How well do first-principles methods describe Ba4Eu4Zn3PtO15 (P63mc)?

Volume
- calculated, DFT (r2SCAN): 14.66 Å³/atom
- experiment: 14.76 Å³/atom (diffraction)